Crystal; Symmetry; Theory; Result; measured
SrI2; R-3m; optB88-vdW; volume per atom 45.7 Å³ per atom; SrI2 (Pbca): volume 41.18 Å³/atom (diffraction)
rhombohedral NaAsCO; R-3; r²SCAN; ΔHf -0.16 eV/atom; -